Simulation summary

Crystal  Space group  Functional  Remark  Magnetic moment [μB/atom]  measured
FeGa  P4/mmm  r2SCAN meta-GGA  -  0.00  -
Li6MgPd12  R-3  r²SCAN+rVV10  -  0.00  -
Zr4C3O  Cmmm  r2SCAN meta-GGA  -  0.00  -
Mn2CoSn  Imm2  r2SCAN meta-GGA  -  0.00  Mn2CoSn (F-43m): saturation moment per atom 0.745 μB (polycrystal, 5 K, SQUID)
hexagonal ZIS  P3m1  r²SCAN+rVV10  -  0.00  -
BaSmCuS3  Cmcm  r²SCANh  4f moments left out  0.00  -
YZr2Bi  Cmcm  r2SCAN meta-GGA  the magnetic order is undecided  0.07  -
potassium metaarsenate  P2_12_12_1  r2SCAN meta-GGA  -  0.00  -
K2NiF4-type CaNdAlO4  I4mm  r2SCAN meta-GGA  4f moments left out  0.00  -
Hf3PSe3  Pm-3m  r²SCAN+rVV10  -  0.00  -
Y4As3  R-3m  r²SCAN+D4  -  0.00  -
iron(II) pyrophosphate  P2_1/c  r²SCAN+U  -  0.00  -
Co3Ge  P6_3/mmc  r2SCAN meta-GGA  the magnetic order is undecided  1.09  -
HfTi2AlN  Cmcm  r2SCAN meta-GGA  -  0.00  -
BeGeAsP  Cc  r2SCAN meta-GGA  -  0.00  -
TbZrPt6  P4/mmm  r2SCAN meta-GGA  4f moments left out  0.00  -
Y3Ag  Pnma  r²SCAN+rVV10  -  0.00  -
Ni9O10  P-1  r²SCAN+U  -  0.00  -
Ca3Ti5O12  R-3c  r²SCAN+U  the magnetic order is undecided  0.00  -
wurtzite beryllium telluride  -  HSE06+D3  -  0.00  -
V3Si2O8  Cmce  r2SCAN meta-GGA  -  0.00  -
PbGa2O4  Ama2  HSE06 hybrid DFT  -  0.00  -
ordered CdSe0.2S0.8  R3m  r2SCAN meta-GGA  -  0.00  -
ordered Mg0.8Cd0.2Te  I-4  HSEsol  -  0.00  -
Ta4NiAl  P4/mcc  r2SCAN meta-GGA  -  0.00  -
Tb2Hf2O5Se2  I4/mmm  r2SCAN meta-GGA  4f moments left out  0.00  -
Rh7Sn3H2  Cmmm  r2SCAN meta-GGA  -  0.00  -
Li2NiIn  F-43m  r²SCAN+rVV10  -  0.00  -
Cd2ZnTe2Se  P3m1  r²SCAN+rVV10  -  0.00  -
Nb2PdS5  C2/m  r2SCAN meta-GGA  -  0.00  -
CaAg2Ga  Pnma  r2SCAN meta-GGA  -  0.00  -
Li6Ir2Zn  R-3m  r2SCAN meta-GGA  -  0.00  -